Computed values

monoclinic MgRhZn in Pm by HISS -> computed energy gap 0.00 eV
cubic TiAl7 in Fm-3m by vdW-DF-C09 -> computed energy gap 0.00 eV
wurtzite ZnSe in P63mc by HSE06 -> computed energy gap 2.46 eV [measured: band gap = 2.79 eV (wurtzite, 300 K, direct, light polarized normal to c, photoconductivity)]
anti-CdI2-type Ti2O in P-3m1, +4.5% shear strain between [11-20] and [1-100] by HSE12s -> computed energy gap 0.00 eV
MoS3 in Imma, +2% biaxial strain in the (001) plane, other dimensions held by r2SCAN -> computed energy gap 0.00 eV
orthorhombic MgPt2Ni in Cmmm by HSE06 -> computed energy gap 0.00 eV
orthorhombic Cu2InGaTe2Se2 in Fmm2 by MS1 -> computed energy gap 0.00 eV
Hg3SeTe2 in P3m1, on the lattice of Cd3SeTe2 by sX-LDA -> computed energy gap 0.00 eV
MoPd4 in R-3m, +0.75% biaxial strain in the (0001) plane by r2SCAN -> computed energy gap 0.00 eV
alpha-VIr in Cmmm, -2.4% uniaxial strain along [010] by r2SCAN -> computed energy gap 0.00 eV
rhombohedral indium monosulfide in R-3m, (0001) biaxial strain, ε = -2% by HSE06+D3(BJ) -> computed energy gap 2.04 eV [measured: unstrained InS (Pnnm): band gap = 1.9 eV (single crystal, 300 K, optical measurements)]
orthorhombic ordered WS1.5Se0.5 in Imm2, keeping the Sn2S3Se lattice by HSE06 (remark: doubtful: this method may have relaxed the cell to another structure than the given one) -> computed energy gap 0.70 eV
monoclinic Zr4CO3 in P2/m by HSE06 -> computed energy gap 0.00 eV
tetragonal La2NiAg in P4/mmm by PBEsol -> computed energy gap 0.00 eV
rhombohedral InGa4N2As3 in R3m by HISS -> computed energy gap 0.00 eV
cubic Rb2NaIrO6 in Fm-3m by SCAN0 -> computed energy gap 2.02 eV